* Hf8O13 in R-3, no. 148: HSEsol calculated band gap 1.40 eV
* ZrTiBa2O6 in P4/mmm, no. 123: PBE volume 14.1 Å³ per atom
* CdCr6Ge in Pm-3, no. 200: MACE-MPA-0 (machine-learned potential) lowest optical phonon at the zone centre (negative if imaginary) 99.12 cm⁻¹
* MnP-type FeAs, ε_biax = -1.6% in the (001) plane: PBEsol largest spin moment on one atom 0.833 μB, mean in-plane stress, positive in tension -5.242 GPa [experiment: FeAs (Pnma): ordered moment = 0.5 μB (for Fe, taking the order as a simple spiral, at 4 K, by neutron diffraction, on a powder)]
* natrite (Na2CO3), ε_biax = +3% in the (001) plane: PBEsol mean electron mass 0.61 electron masses
* CrSBr, sheet: PBEsol lattice constant a 3.488 Å, lattice constant b 4.666 Å, mean distance to the nearest neighbour 2.400 Å, height between the outermost atoms 5.588 Å
* Zr2BiCsO6 in P4/mmm, no. 123: MACE-MPA-0+D3(BJ) (machine-learned potential) lowest optical phonon at the zone centre (negative if imaginary) -161.9 cm⁻¹
* HfMg2SiO6 in R3, no. 146, +1.2% uniaxial strain parallel to [0001]: PBE calculated smallest direct gap 4.881 eV
* fluorite-type CuAl2 in Fm-3m, no. 225, (111)-plane biaxial strain: +1%, cell clamped out of plane: PET-MAD-S 1.6 (machine-learned potential) energy relative to the unstrained cell 2.489 meV/atom, mean in-plane stress, positive in tension 2.446 GPa
* Pb5C4Ge in R3m, no. 160: PET-OMAD-S (machine-learned potential) (remark: doubtful: it includes the strain energy of another functional's geometry) energy of formation 1.32 eV per atom
* In4AgNi in I422, no. 97: r2SCAN volume 20.2 Å³ per atom
* Zn2PBr, 2D sheet, uniaxial Δa/a_0 = +1.5% at fixed transverse dimensions, with a the shortest lattice vector: PET-OMAD-S (machine-learned potential) energy relative to the unstrained cell 1.463 meV/atom, uniaxial stress, positive in tension 0.934 N/m
* WHfO4 in P4/mmm, no. 123: PET-MAD-S 1.6 (machine-learned potential) lowest optical phonon at the zone centre (negative if imaginary) -77.69 cm⁻¹
* MoTaSTe3 in P3m1, no. 156: PW91 calculated band gap 0.00 eV
* hexagonal Gd2O3 in P-3m1, no. 164, -1.5% uniaxial strain parallel to [1-100]: optB86b-vdW+U largest spin moment on one atom 6.842 μB
* HfGeO4 in P-4m2, no. 115: revTPSS mean electron mass 0.25 electron masses